Simulation summary

Compound & Symmetry & Case & Functional & Remark & Result & measured \\
\hline
orthorhombic Y$_{5}$Ni$_{3}$(010) slab & Cmcm, no. 63 & - & r2SCAN & on (010), C next to Y, H to Ni & E$_{FS}$(CH$_{4}$ dissociation, adjacent fragments, r²SCAN) -1.03 eV & - \\
cubic In$_{2}$Ti$_{2}$O$_{7}$ & Fd$\bar{3}$m, no. 227 & - & r2SCAN & - & G-modulus 66 GPa; E 180 GPa & - \\
rhombohedral RbVO$_{2}$ & R$\bar{3}$m, no. 166 & - & r2SCAN & - & average volume per atom 13.3 Å3/atom & - \\
tetragonal Ba$_{2}$Sr$_{3}$Ni$_{2}$Sc$_{4}$Si$_{2}$O$_{10}$ & I4/mmm, no. 139 & - & r2SCAN & - & K$_{0}$ 106 GPa & - \\
wurtzite-derived Mg$_{2}$SbN$_{3}$ & Cmc2$_{1}$, no. 36 & H interstitial defect & r2SCAN & - & E$_{bind}$ (single H interstitial) -1.43 eV; lattice volume expansion due to a single hydrogen interstitial 8.0 Å3; M$_{tot}$(host cell + one H atom) − M$_{tot}$(host cell) 0.00 Bohr magnetons & - \\
Al2Si9C9O4 & P3m1 & - & r2SCAN+rVV10 & - & average volume per atom 10.0 Å3/atom & - \\
hexagonal HfMoB$_{2}$C & P$\bar{6}$m2, no. 187 & - & r2SCAN & - & heat of formation -0.55 eV/atom & - \\
tetragonal Er$_{2}$Mg$_{2}$Ru(001) slab & I4/mmm, no. 139 & - & r2SCAN & - & surface energy γ 0.81 J m-2 & - \\
triclinic LaLu$_{3}$Cr$_{6}$O$_{24}$ & P$\bar{1}$, no. 2 & - & r2SCAN & - & G-modulus 28 GPa; E 74 GPa & - \\
orthorhombic RbPb$_{2}$BiSe$_{4}$ & Pmm2, no. 25 & - & HSE06 with spin-orbit coupling & - & calculated energy gap 0.18 eV & - \\
tetragonal ZrTaRu$_{2}$ & P4/mmm, no. 123 & - & HSEsol & - & calculated energy gap 0.00 eV & - \\
monoclinic TiO$_{2}$ & C2/m, no. 12 & - & HSE06 & - & calculated energy gap 4.09 eV & TiO2 (anatase, I41/amd): band gap = 3.2 eV \\
BiICl4 & C2/c & - & HSE06 & - & calculated energy gap 3.11 eV & - \\
cubic LiZr$_{3}$Rh$_{2}$N & Fd$\bar{3}$m, no. 227 & - & r2SCAN & - & G-modulus 69 GPa; E 182 GPa & - \\
tetragonal LuScSb$_{2}$ & I4$_{1}$/amd, no. 141 & - & r2SCAN+rVV10 & - & ρ 7.26 g/cm3; ΔE vs. competing phases 9 meV per atom; cohesive energy 4.74 eV/atom; N(E$_{F}$) 0.13 per eV per atom & - \\
orthorhombic HfTaN$_{3}$ & Pnma, no. 62 & - & r2SCAN & - & calculated energy gap 0.00 eV & - \\